Calculated properties

In3BiSe2Te4 in Imm2 by PET-OMAD-S (machine-learned potential) -> volume 28 Å^3/atom
Sn3C2Ge in P63mc by PBEsol -> N(E) within ~0.4 eV of EF 0.224 states/eV per atom
NiPt3Al6 in P3m1 by PBEsol -> N(E) within ~0.2 eV of EF 0.192 states/eV per atom
YNbO4 in P21, +0.75% uniaxial strain along [001] by PBE -> theoretical direct band gap 2.951 eV; vs expt.: unstrained YNbO4 (monoclinic fergusonite, C2/c): band gap 4.56 eV (powder, 300 K, diffuse reflectance)
Ta2Fe2Zn2O9 in C2 by PBE+U -> unit-cell edge length a 9.117 Å, b-axis length 5.271 Å, c lattice constant 14.48 Å, angle β between the conventional lattice vectors a and c 90.80 °
SnGeSi4 in P3m1, +1.5% uniaxial strain along [1-100] by LDA -> lowest Γ-point phonon frequency excluding acoustic modes (imaginary reported as negative) 61.68 cm-1
rhombohedral Bi2Se3 in R-3m by PBE+D3(BJ) (remark: without LO-TO splitting) -> highest optical phonon frequency at Γ 178 cm-1; vs expt.: highest zone-centre phonon 174.5 cm⁻¹ (single crystal, Raman scattering)
V2S5 in Cmmm by PBE -> heat of formation -0.4 eV atom⁻¹
MoZrPBr in Pmm2 by LDA (remark: doubtful: it includes the strain energy of another functional's geometry) -> heat of formation -0.7 eV atom⁻¹
LaBiSc2O6 in P4/mmm by PBEsol -> CBM effective mass 0.83 m0
hollandite Ru4RbO8, biaxial ε∥ = +3.6%, (001) plane by PBE -> theoretical energy gap 0.0 eV
Pb2STe in Pm by PW91 -> theoretical energy gap 0.5 eV